Formula  Symmetry  Case  measured  Method  Remark  Result
HgPbF$_6$  R$\bar{3}$  -  -  PBEsol  -  lowest q = 0 optical phonon frequency ν$_{opt}$ (minus sign if imaginary) 74.56 1/cm
ZrPt$_3$Si$_2$  P6/mmm  same cell size and shape as ZrCo$_3$Si$_2$  -  HSE06  without LO-TO splitting  highest phonon wavenumber at q = 0 (without LO–TO splitting) 696 1/cm
Ga$_2$TeS  R3m  -  -  LDA  -  DOS within ~0.2 eV of E$_F$ 0.265 states/eV per atom; average band velocity magnitude at E$_F$ 6.983 10⁵ m/s
IrGe  P2$_1$3  -  IrGe (Pnma): volume = 15.37 Å³/atom (diffraction)  r2SCAN  -  volume 14.5 Å3/atom